DFT results

At the r²SCAN+U+rVV10 level, NiMn(OH)6 (P1) shows a volume of 8 Å³ per atom.

At the r2SCAN level, Li9MoTc7O32 (Amm2) shows a volume of 13 Å³ per atom.

According to PBE, BiBr (C2/m) has a volume of 41 Å³ per atom.

At the r2SCAN level, tetragonal SrBe(CN2)2 (#140) shows a volume of 12 Å³ per atom.

At the r²SCAN+rVV10 level, trigonal BiMn5Te8 (#156) shows a volume of 27 Å³ per atom.

At the r2SCAN level, tetragonal Co2SnSe4 (#111) shows a volume of 25 Å³ per atom.

At the r²SCAN+U level, tetragonal K2V4O9 (#82) shows a volume of 15 Å³ per atom.

According to r2SCAN, rhombohedral TaMn4Co10Ge5 (#166) has a volume of 12 Å³ per atom.

At the r2SCAN level, cubic Au3Cd4 (#220) shows a volume of 20 Å³ per atom.

According to r2SCAN, tetragonal HfPd2CdSb2 (#122) has a volume of 22 Å³ per atom.

According to r2SCAN, NaZn2InS4 (P-3m1) has a volume of 20 Å³ per atom.

According to r²SCAN+U, Li2Ag2Bi2NiO8 (P2/m) has a volume of 15 Å³ per atom.

According to r2SCAN, cubic RbMnN2 (#227) has a volume of 16 Å³ per atom.

At the r²SCAN+U level, trigonal RbVMoCl6 (#156) shows a volume of 31 Å³ per atom.

At the PBE level, orthorhombic Ta4RhB4 (#71) shows a volume of 12 Å³ per atom.

According to r²SCAN+rVV10, triclinic CuRe2O8 (#2) has a volume of 15 Å³ per atom.

According to r²SCAN+rVV10, CuSeO4 (P21/m) has a volume of 12 Å³ per atom.

At the r2SCAN level, TlLaHf2S6 (C2/m) shows a volume of 30 Å³ per atom.

At the PBE level, monoclinic CaNiC2 (#9) shows a volume of 13 Å³ per atom.

At the r²SCAN+U+rVV10 level, tetragonal CrVO4 (#109) shows a volume of 10 Å³ per atom. In experiments on CrVO4 (Cmcm), the volume is 11.38 Å³/atom (diffraction).

According to r2SCAN, rhombohedral K2CaSi4 (#160) has a volume of 27 Å³ per atom.

At the HSE06 level, monoclinic LiBi2SbO6 (#15) shows a volume of 13 Å³ per atom.

At the r2SCAN level, orthorhombic VCoGa8 (#74) shows a volume of 17 Å³ per atom.

According to HSE06, paraelectric BaAl2O4 has a volume of 15 Å³ per atom. In experiments on it, the volume is 14.88 Å³/atom (diffraction).

According to r²SCAN+rVV10, cubic Rb2UHfSe6 (#225) has a volume of 30 Å³ per atom.

According to r2SCAN, trigonal Co2Ir3Pd3 (#164) has a volume of 14 Å³ per atom.

According to r2SCAN, tetragonal TiV2O3 (#123) has a volume of 10 Å³ per atom.

At the r2SCAN level, Pa3Os2RhP3 (P-6m2) shows a volume of 18 Å³ per atom.

At the PBE level, tetragonal SmCu2Ge2 (#139) shows a volume of 18 Å³ per atom.

According to r²SCAN+D3, rhombohedral MgSi(OH)6 (#146) has a volume of 7 Å³ per atom.

According to r2SCAN, tetragonal Li3ZrZn4 (#122) has a volume of 15 Å³ per atom.

At the r²SCAN+rVV10 level, triclinic EuB2OF6 (#1) shows a volume of 11 Å³ per atom.